Task: estimate the HSE06 result for H1 Sb1 Sr1 Zn1 (P3m1).
Answer: computed band gap 1.77 eV

Q: What does WC give for Au2 In1 Y3 (P4/mmm) (under biaxial strain of +2% in the (100) plane)?
A: The computed band gap is 0.00 eV.

Task: estimate the rVV10 result for Bi1 In1 Sb2 Se6 (Imm2).
Answer: computed band gap 0.00 eV

Q: What does HSE06 give for Au3 K1 Na2 P1 Sb1 (R3m) (under biaxial strain of -1.6% in the (0001) plane)?
A: The computed band gap is 0.53 eV.

Q: What does PBEsol give for F4 In1 Sc1 (C2/c)?
A: The computed band gap is 2.77 eV.

Task: estimate the HSEsol result for Ti3Sn (Pm-3m).
Answer: computed band gap 0.00 eV

Task: estimate the HISS result for Sn2Ge3SeTe4 (Imm2).
Answer: computed band gap 0.27 eV

Task: estimate the HSE06 result for Bi1 K1 Mg1 (P4/nmm) (pressure: 8 GPa).
Answer: computed band gap 1.78 eV
As measured, Bi1 K1 Mg1 (P4/nmm) at ambient pressure has a band gap of 0.02 eV (single crystal, 5.2 K, scanning tunnelling spectroscopy).

Q: What does HSE06 give for Ca1 La2 Zn1 (P4mm)?
A: The computed band gap is 0.00 eV.

Task: estimate the HISS result for ZrTaS4 (Cm).
Answer: computed band gap 0.00 eV

Q: What does HSE06 give for C1 Zn1 Zr2 (R-3m)?
A: The computed band gap is 0.00 eV.

Q: What does PBE0 give for As2 In4 N1 P1 (I-4)?
A: The computed band gap is 0.74 eV.